HSE06+D3 run on α-Cl6W, at 1.5 GPa finished: atomic volume = 24.6 A^3/atom; vs observed: Cl6W (R-3) at ambient pressure: volume = 25.50 Å³/atom (diffraction)